| formula | space group | case | functional | remark | result | experimental value |
|---|---|---|---|---|---|---|
| MnSe | P6_3/mmc | - | r2SCAN meta-GGA | not the ground state | spin polarisation near the Fermi level 29.94 %; largest spin moment on one atom 4.106 μB | - |
| hcp Cu | - | -1.2% biaxial strain parallel to (11-20) | GFN1-xTB (tight binding) | - | volume 13.9 Å³ per atom | unstrained Cu (Fm-3m): volume 11.58 Å³/atom (diffraction) |
| Hg2SeS | P-4m2 | - | DFT (PBEsol) | - | formation energy -0.18 eV per atom | - |
| Ti2MoN3 | Immm | - | r2SCAN meta-GGA | doubtful: it includes the strain energy of another functional's geometry | formation energy -1.39 eV per atom | - |
| ZrTiO4 | P-4m2 | - | r2SCAN meta-GGA | doubtful: it includes the strain energy of another functional's geometry | formation energy -3.40 eV per atom | ZrTiO4 (Pbcn): formation enthalpy -2024.1 kJ/mol (298 K) |
| Pb2SnTiO6 | P4/mmm | - | DFT (PBEsol) | - | elastic constant C13 112.6 GPa; elastic constant C33 293.1 GPa; elastic constant C44 87.91 GPa | - |
| SnSi3CGe3 | Cm | - | SCAN | doubtful: it includes the strain energy of another functional's geometry | formation energy 0.19 eV per atom | - |
| K6BiAs | P4/mmm | - | DFT (PBE) | - | bulk modulus 13 GPa | - |
| D022 VPt3 | - | under uniaxial strain of -3% in the [110] direction | SCAN | - | magnetic moment 0.25 μB per atom | unstrained VPt3 (I4/mmm): saturation moment per atom 0.025 μB (4.2 K, high-field magnetization to 150 kOe) |
| PdNiZnAg | Cm | - | SevenNet-l3i5 (machine-learned potential) | - | formation energy -0.08 eV per atom | - |
| Ga3SbAs2 | P3m1 | - | DFT (PBEsol) | doubtful | elastic constant C13 30.27 GPa; elastic constant C33 127.9 GPa; elastic constant C44 33.49 GPa | - |
| MnNBr | Cmmm | external pressure of 6 GPa | revPBE | - | computed band gap 0.00 eV | - |